- NbS2Cl2 (space group C2/m): vdW-DF-cx calculated E_gap 1.35 eV; vs experimental value: band gap 1.89 eV (single crystal, 298 K, indirect, optical absorption)
- CsTbCdSe₃ (space group Cmcm, #63), structure relaxed with r2SCAN+rVV10: DD-r²SCANH (remark: 4f levels left out) calculated E_gap 3.73 eV; vs experimental value: band gap 2.67 eV (single crystal, (010) face)
- Tl3AsS4 (space group Pnma), on the r2SCAN+rVV10 structure: B3LYP (remark: it relaxed far from the starting structure) calculated E_gap 2.61 eV; vs experimental value: band gap 1.8 eV
- rhombohedral AgTaO₃ (space group R3c, #161), at the r2SCAN geometry: DD-RSH-CAM with spin-orbit coupling calculated E_gap 4.25 eV
- Tl3VS4 (space group I-43m), on the r2SCAN+rVV10 structure: CAM-B3LYP calculated E_gap 5.44 eV; vs experimental value: band gap 1.76 eV (cubic, photoconductivity)
- ZnTe (space group F4̄3m, #216), structure relaxed with r2SCAN+rVV10: G0W0@HSE06 calculated E_gap 2.82 eV; vs experimental value: band gap 2.26 eV (bulk)
- BiCdO₂Cl (space group P2₁/m, #11): vdW-DF-cx calculated E_gap 3.03 eV
- rock-salt RbCl (space group Fm-3m): HSE06+D3 calculated E_gap 6.42 eV; vs experimental value: band gap 8.2 eV (NaCl type)
- CsGeB₃O₇ (space group Pna2₁, #33), at the r2SCAN geometry: B3LYP calculated E_gap 6.97 eV; vs experimental value: band gap 5.76 eV
- rocksalt BaS, structure relaxed with r2SCAN+rVV10: HSE06 with spin-orbit coupling calculated E_gap 3.07 eV; vs experimental value: band gap 3.78 eV
- Tl₃CuNb₂Se₁₂ (space group P2₁/c, #14), structure relaxed with r2SCAN+rVV10: HSE06 (remark: it relaxed far from the starting structure) calculated E_gap 1.67 eV
- Tl₂O (space group R3̄m, #166): RPBE (remark: it relaxed far from the starting structure) calculated E_gap 1.21 eV
- orthorhombic LaGaO₃ (space group Pnma, #62): rev-vdW-DF2 calculated E_gap 3.52 eV; vs experimental value: band gap 4.4 eV (orthorhombic perovskite)
- Cd4P2I3 (space group Pbca): SCAN calculated E_gap 1.91 eV
- Cs₂Cd₃Te₄ (space group Ibam, #72): vdW-DF3-opt2 calculated E_gap 1.49 eV; vs experimental value: band gap 2.45 eV (direct)
- OsO₂ (space group P4₂/mnm, #136): HSE06 calculated E_gap 0.44 eV
- YNiSb (space group F4̄3m, #216): HSE06 calculated E_gap 0.45 eV
- Ag₂PdO₂ (space group Immm, #71): PBE0 calculated E_gap 1.69 eV
- Fe3Al2Si3O12 (space group Ia-3d): HSEsol calculated E_gap 3.69 eV
- Tl2Hg3S4 (space group C2/c), on the r2SCAN+rVV10 structure: HSE06 calculated E_gap 2.33 eV; vs experimental value: optical gap 2.05 eV (at an unstated temperature)
- tetragonal scheelite BiVO4 (space group I41/a): r²SCAN+rVV10, corrected for spin-orbit coupling calculated E_gap 2.23 eV
- vacancy-ordered double perovskite Cs2SnBr6 (space group Fm-3m), on the r2SCAN+rVV10 structure: G0W0@r²SCAN calculated E_gap 3.58 eV
- zincblende GaP (space group F4̄3m, #216), at the r2SCAN geometry: QSGW calculated E_gap 2.69 eV; vs experimental value: band gap 2.25 eV (zincblende, indirect)
- KVO₃ (space group Pbcm, #57): B3LYP calculated E_gap 4.96 eV; vs experimental value: band gap 3.1 eV (powder, 295 K, diffuse reflectance)
- Gd₄GaSbS₉ (space group Aea2, #41): PBE calculated E_gap 1.54 eV; vs experimental value: band gap 2.41 eV (orthorhombic)
- Cs₅P₅Se₁₂ (space group P4̄, #81), structure relaxed with r2SCAN+rVV10: DD-RSH-CAM with r²SCAN's spin-orbit coupling calculated E_gap 2.90 eV; vs experimental value: optical gap 2.17 eV (approximate absorption edge)
- LaVI₅O₁₆ (space group P2₁/c, #14): PBE0 calculated E_gap 4.52 eV
- K3CdB5O10 (space group P21/c): r2SCAN calculated E_gap 4.47 eV
- calomel (HgCl), structure relaxed with r2SCAN+rVV10: DD-RSH-CAM with spin-orbit coupling calculated E_gap 4.01 eV; vs experimental value: band gap 3.5 eV
- CuAl₂O₄ spinel: r²SCAN+rVV10 calculated E_gap 0.48 eV
- orthorhombic CuFe₂S₃: r²SCAN+D4 calculated E_gap 0.78 eV
- delafossite CuGaO₂: vdW-DF2 calculated E_gap 0.56 eV; vs experimental value: band gap 2.55 eV (powder, optical absorption)